Simulation summary

crystal	symmetry	case	experiment	functional	remark	result
LiBiCl4	-	sheet, +0.75% biaxial strain in its plane	-	GGA-PBE	-	energy relative to the unstrained cell 0.363 meV/atom; mean in-plane stress, positive in tension 0.167 N/m
SrLi9Co2	P6/mmm, No. 191	-	-	GGA-PBEsol	-	spin polarisation near the Fermi level -40.87 %; largest spin moment on one atom 1.312 μB
Sc3AlO6	R3, No. 146	-	-	GGA-PBE	-	volume 11.1 Å³ per atom
FePd (iron palladium)	P6_3/mmc, No. 194	under +5.4% shear between [1-100] and [0001]	unstrained FePd (P4/mmm): ordered moment = 3.01 μB (for Fe, extrapolated from room temperature to 0 K, by neutron diffraction)	GGA-PBEsol	-	density of states within about 0.2 eV of the Fermi level 0.790 states/eV per atom; mean Fermi velocity 3.601 10⁵ m/s; spin polarisation near the Fermi level -64.06 %; largest spin moment on one atom 2.843 μB; energy relative to the unstrained cell 7.888 meV/atom; shear stress 3.523 GPa
SnSiO4	F-43m, No. 216	-	-	PET-MAD-S 1.6 (machine-learned potential)	-	shear modulus (Hill average) 23.86 GPa; Young's modulus (Hill average) 67.19 GPa; elastic constant C11 137.4 GPa; elastic constant C12 114.2 GPa; elastic constant C44 38.50 GPa
Ge6S3Se2Te	P2/m, No. 10	-	-	PET-OMat-S (machine-learned potential)	without LO-TO splitting	highest zone-center phonon 218 cm⁻¹
Sn2Si3	Cm, No. 8	(001) plane strained biaxially by -1%	-	PBE0@PBE	doubtful: the step to a band edge, which was taken from another method's bands, may not hold here	computed band gap 1.33 eV
CsRb3H4	Pm-3m, No. 221	ε_[110] = +0.75%, uniaxial	-	GGA-PBEsol	-	energy relative to the unstrained cell 0.069 meV/atom; uniaxial stress, positive in tension 0.142 GPa
cubic cadmium zirconate	-	-	-	MACE-MPA-0 (machine-learned potential)	without LO-TO splitting	highest zone-center phonon 595 cm⁻¹
MoWTe4	P-6m2, No. 187	-	-	r2SCAN+rVV10	-	electron effective mass 0.46 electron masses
Nb3AsP2	C2	-	-	LDA	-	volume 15.8 Å³ per atom
Li4Mn5Ni3O16	Cm, No. 8	-	-	r²SCAN	-	magnetic moment 0.68 μB per atom
Hf5ZrN6	P-62m	+0.75% uniaxial strain along [0001]	-	GGA-PBE	-	mean transverse strain -0.138 %
Pb2TiRuO6	Pmm2	-	-	vdW-DF-cx	doubtful: the k-mesh, or the interpolation on it, may be too coarse	density of states within about 0.2 eV of the Fermi level 0.390 states/eV per atom; spin polarisation near the Fermi level 18.84 %
YAgSTe	Pmm2, No. 25	+2% (001) biaxial strain, out-of-plane dimension fixed	-	r²SCAN	-	computed band gap 0.43 eV
Ga2Al4N3Sb3	P3m1	at 1 GPa	-	rVV10	-	density of states within about 0.4 eV of the Fermi level 0.306 states/eV per atom
Sn2Mo2S7Se	P3m1	+1% uniaxial strain along [11-20]	-	PBE+D3(BJ)	-	computed band gap 0.00 eV
NaLiS2	P3m1, No. 156	(0001) plane strained biaxially by +0.5%	-	PBEsol+D3	-	energy relative to the unstrained cell 0.251 meV/atom; mean in-plane stress, positive in tension 0.425 GPa
Ba2BiTaO6	Amm2, No. 38	-	-	MACE-MPA-0 (machine-learned potential)	-	volume 17.3 Å³ per atom
Au2PbP2	Cmcm, No. 63	(001) plane strained biaxially by -1.5%	Au2PbP2 (Cmcm): a = 3.236, b = 11.371, c = 11.218 Å (diffraction, on the paper's own axes)	GGA-PBEsol	-	lattice constant a 3.183 Å; lattice constant b 11.22 Å; lattice constant c 11.31 Å; density 10.91 g/cm³; mean distance to the nearest neighbour 2.374 Å; shortest distance from Pb to its first shell of neighbours 2.856 Å
SnMgO2	P4mm, No. 99	-	-	r2SCAN+rVV10	-	formation energy -1.93 eV per atom
K4BePAs	R3m, No. 160	under +1.12% shear between [1-100] and [0001]	-	GLLB-SC	-	computed smallest direct gap 3.228 eV
CoAgCu	Imm2	-	-	EAM (force field)	-	bulk modulus 134 GPa
GeSn2ZnO4	Imm2, No. 44	at p = 3 GPa	-	rev-vdW-DF2	-	volume 15.3 Å³ per atom